[r²SCAN] LuGe (Cmcm), on the lattice of YGe: bulk modulus B_0 = 62 GPa
[GGA-PBEsol] Ga2AgS3I (Cm): bulk modulus B_0 = 40 GPa
[GFN1-xTB (tight binding)] PdAg6 (R-3): bulk modulus B_0 = 117 GPa
[SevenNet-l3i5 (machine-learned potential)] Ga2PdPtZr2 (P-6m2): bulk modulus B_0 = 134 GPa
[PET-MAD-S 1.6 (machine-learned potential)] VZr3C3N (R3m): bulk modulus B_0 = 223 GPa
[GGA-PBEsol] CsCl-type InLa (Pm-3m), on the lattice of MgLa: bulk modulus B_0 = 52 GPa
[r²SCAN] Au3Cr (Pm-3m): bulk modulus B_0 = 138 GPa
[MACE-MPA-0 (machine-learned potential)] Ir8CuAg (P4/m): bulk modulus B_0 = 319 GPa
[r²SCAN] LaZnGe (P63/mmc): bulk modulus B_0 = 77 GPa
[PET-OMAD-S (machine-learned potential)] Al2Tl4MgCa2 (P-1), P-1 atomic arrangement with 67% mixed pairs: bulk modulus B_0 = 40 GPa
[PET-OMat-S (machine-learned potential)] CrFe5Al2 (I4/mmm): bulk modulus B_0 = 164 GPa
[r2SCAN+D3(BJ)] C6H18B3Cl6N3Si3 (R3c): bulk modulus B_0 = 10 GPa
[GGA-PBEsol] CrVO4-type aluminium phosphate: bulk modulus B_0 = 127 GPa [experiment: bulk modulus 118 GPa]
[SevenNet-0 (machine-learned potential)] Fe6GaMg (P4/mmm): bulk modulus B_0 = 134 GPa
[PET-OMat-S (machine-learned potential)] Ag3Zr (Pm-3m), in the unit cell of VAg3: bulk modulus B_0 = 154 GPa
[PET-MAD-S 1.6 (machine-learned potential)] Ga6NP4As (P3m1): bulk modulus B_0 = 86 GPa
[MACE-MPA-0 (machine-learned potential)] CdRb2GeTe4 (I-42m): bulk modulus B_0 = 13 GPa
[r²SCAN] Al2Cu2NiPtTa2 (P-4m2): bulk modulus B_0 = 199 GPa
[PET-OMat-S (machine-learned potential)] GaAl2Zn3Au3Hf3 (P-1): bulk modulus B_0 = 110 GPa
[PET-OMat-S (machine-learned potential)] Al8Pd7Ag (Cm): bulk modulus B_0 = 113 GPa
[rev-vdW-DF2] ZrSn2Te6 (P-3m1): bulk modulus B_0 = 24 GPa
[PET-OMat-S (machine-learned potential)] AlInGa3N5 (R3m): bulk modulus B_0 = 201 GPa
[MACE-MPA-0 (machine-learned potential)] CoRu7 (P-6m2): bulk modulus B_0 = 322 GPa
[r2SCAN+rVV10] CO2 (carbon dioxide) (P42/mnm), P = 4 GPa: bulk modulus B_0 = 36 GPa [experiment: CO2 (Pa-3) at ambient pressure: bulk modulus 8 GPa (from measured speeds of sound)]